Computed values

DFT (r2SCAN) predicts that the neutral nitrogen interstitial in tetragonal Mg₂Au₄AgZn (space group P4/mmm) (32-atom supercell) has an electronic DOS in a window of about ±0.4 eV centered on the Fermi energy of 0.248 states/eV per atom. DFT (PBEsol) gives orthorhombic TaNb₃Au₂ (space group Imma) an electronic DOS in a window of about ±0.4 eV centered on the Fermi energy of 0.761 states/eV per atom and a mixing energy relative to Nb₂Au and Ta₂Au in the P4/nmm structure of -0.897 meV/atom. hybrid DFT (HSE06) gives calcium incorporated on the lanthanum sublattice in tetragonal La₄Rh (space group I4₁/amd) (substitution level 1/24) an electronic DOS in a window of about ±0.4 eV centered on the Fermi energy of 0.924 states/eV per atom. hybrid DFT (HSE06) gives cadmium incorporated on the tungsten sublattice in tetragonal WV₂O₆ (space group P4₂/mnm) (substitution level 1/4) (remark: doubtful: the cell isn't fully relaxed) an electronic DOS in a window of about ±0.4 eV centered on the Fermi energy of 0.051 states/eV per atom, a spin polarisation near the Fermi level of 99.99 %, a net spin magnetisation per cell of 12 μB and a largest atomic spin magnetic moment of 1.641 μB. BEEF-vdW gives trigonal FeNiAs (space group P31m) (remark: not the ground state) an electronic DOS in a window of about ±0.4 eV centered on the Fermi energy of 0.864 states/eV per atom, a spin polarisation near the Fermi level of -38.59 % and a largest atomic spin magnetic moment of 2.326 μB. HISS gives tetragonal PtPd₅As (space group P4/mmm) an electronic DOS in a window of about ±0.4 eV centered on the Fermi energy of 0.399 states/eV per atom. OFR2 predicts that tetragonal BaZnAlSi₂ (space group I-4m2) has an electronic DOS in a window of about ±0.4 eV centered on the Fermi energy of 0.371 states/eV per atom. r2SCAN+SOC predicts that B2 cobalt aluminide has an electronic DOS in a window of about ±0.4 eV centered on the Fermi energy of 0.460 states/eV per atom. DFT (r2SCAN) gives gold incorporated on the aluminum sublattice in cubic NbRu₂Al (space group Fm-3m) (substitution level 1/8) an electronic DOS in a window of about ±0.4 eV centered on the Fermi energy of 0.353 states/eV per atom. r2SCAN+rVV10 predicts that trigonal HfCoAl (space group P31m) has an electronic DOS in a window of about ±0.4 eV centered on the Fermi energy of 0.654 states/eV per atom. GAM gives a neutral vacancy on the sulfur sublattice (site 3 of 4) in monoclinic Hf₂ZrTaS₈ (space group P2/m) (24-atom supercell) an electronic DOS in a window of about ±0.4 eV centered on the Fermi energy of 0.467 states/eV per atom. hybrid DFT (HSE06) predicts that phosphorus incorporated on the selenium sublattice (site 3 of 5) in triclinic Ti₃Se₅ (space group P-1) (substitution level 1/20) has an electronic DOS in a window of about ±0.4 eV centered on the Fermi energy of 0.362 states/eV per atom. DFT (PBEsol) gives a neutral C vacancy in Y8C3NS4 (space group R-3m) (32-atom cell) an electronic DOS in a window of about ±0.4 eV centered on the Fermi energy of 0.248 states/eV per atom. optB88-vdW predicts that a neutral vacancy on the niobium sublattice (site 1 of 2) in monoclinic Ta₄Nb₂TiC₇ (space group Cm) (42-atom supercell) has an electronic DOS in a window of about ±0.4 eV centered on the Fermi energy of 0.292 states/eV per atom. DFT (r2SCAN) gives tungsten incorporated on the niobium sublattice in hexagonal NbAu₂ (space group P6/mmm) (substitution level 1/9) an electronic DOS in a window of about ±0.4 eV centered on the Fermi energy of 0.404 states/eV per atom. DFT (PBEsol) predicts that hafnium incorporated on the zirconium sublattice (next to 12 Zn and 4 Zr) in trigonal ScZr₃Zn₈ (space group P3m1) (substitution level 1/9) has an electronic DOS in a window of about ±0.4 eV centered on the Fermi energy of 0.933 states/eV per atom. DFT-LDA predicts that tetragonal Hf₄NbN₄ (space group I4/m) has an electronic DOS in a window of about ±0.4 eV centered on the Fermi energy of 0.343 states/eV per atom. mBEEF gives a neutral vacancy on the ruthenium sublattice (site 1 of 4) in monoclinic Nb₂Ru₇Al₅ (space group P2/m) (28-atom supercell) (remark: doubtful: the average over energy may be far from the value at the Fermi level itself, and can even change the other way) an electronic DOS in a window of about ±0.4 eV centered on the Fermi energy of 0.391 states/eV per atom. DFT (PBEsol) predicts that tetragonal CrN (chromium nitride) (space group I4/mmm) has an electronic DOS in a window of about ±0.4 eV centered on the Fermi energy of 0.546 states/eV per atom and a largest atomic spin magnetic moment of 2.025 μB. When CrN (orthorhombic antiferromagnetic, Pnma) is measured, the ordered moment is 2.36 μB (for Cr, neutron diffraction). DFT (r2SCAN) predicts that a neutral magnesium-on-indium antisite defect (next to 12 In) in cubic MgIn₇ (space group Fm-3m) (32-atom supercell) (remark: doubtful) has an electronic DOS in a window of about ±0.4 eV centered on the Fermi energy of 0.471 states/eV per atom. HSE12s gives silver incorporated on the palladium sublattice in tetragonal BaPdRhGe₂ (space group I-4m2) (substitution level 1/5) an electronic DOS in a window of about ±0.4 eV centered on the Fermi energy of 0.515 states/eV per atom. DFT (PBEsol) gives carbon incorporated on the nitrogen sublattice (site 1 of 2) in tetragonal Sc₁₀Ge₄N₃ (space group I4/mmm) (substitution level 1/6) an electronic DOS in a window of about ±0.4 eV centered on the Fermi energy of 0.568 states/eV per atom. r2SCAN+SOC gives tetragonal ScAsTe (space group P4/nmm) an electronic DOS in a window of about ±0.4 eV centered on the Fermi energy of 0.299 states/eV per atom. OFR2 predicts that tetragonal YSc₂Zn (space group P4/mmm) has an electronic DOS in a window of about ±0.4 eV centered on the Fermi energy of 1.241 states/eV per atom. optPBE-vdW predicts that hexagonal TiCr₂AlC₂ (chromium titanium aluminum carbide) (space group P6₃/mmc) has an electronic DOS in a window of about ±0.4 eV centered on the Fermi energy of 0.698 states/eV per atom, a spin polarisation near the Fermi level of 22.60 % and a largest atomic spin magnetic moment of 1.018 μB. DFT (PBEsol) predicts that In8TeSeS2 (space group Cm) has an electronic DOS in a window of about ±0.4 eV centered on the Fermi energy of 0.314 states/eV per atom and a mixing energy relative to In₄TeS and In₄SeS in the C2/m structure of 4.176 meV/atom. DFT-LDA predicts that a neutral vacancy on the scandium sublattice in tetragonal ScPt₅P (space group P4/mmm) (28-atom supercell) has an electronic DOS in a window of about ±0.4 eV centered on the Fermi energy of 0.391 states/eV per atom. hybrid DFT (HSE06) gives a neutral S vacancy in PdPS (space group P213) (24-atom cell) an electronic DOS in a window of about ±0.4 eV centered on the Fermi energy of 0.358 states/eV per atom. r2SCAN+rVV10 gives a neutral vacancy on the tellurium sublattice (next to 3 Ta) in trigonal HfTaS₂Te₂ (space group P3m1) (24-atom supercell) an electronic DOS in a window of about ±0.4 eV centered on the Fermi energy of 0.331 states/eV per atom. hybrid DFT (HSE06) predicts that orthorhombic Mg₄Hf₄Sb₃As (space group Amm2) has an electronic DOS in a window of about ±0.4 eV centered on the Fermi energy of 0.371 states/eV per atom and a mixing energy relative to MgHfSb and MgHfAs in the I4/mmm structure of 13.12 meV/atom. SG4 gives a neutral vacancy on the copper sublattice (site 3 of 3) in orthorhombic Pd₃Cu₅ (space group Cmmm) (32-atom supercell) an electronic DOS in a window of about ±0.4 eV centered on the Fermi energy of 0.608 states/eV per atom. DFT-LDA gives calcium incorporated on the platinum sublattice in rhombohedral PtTe (space group R-3m) (doped with 12.5% calcium) an electronic DOS in a window of about ±0.4 eV centered on the Fermi energy of 0.489 states/eV per atom.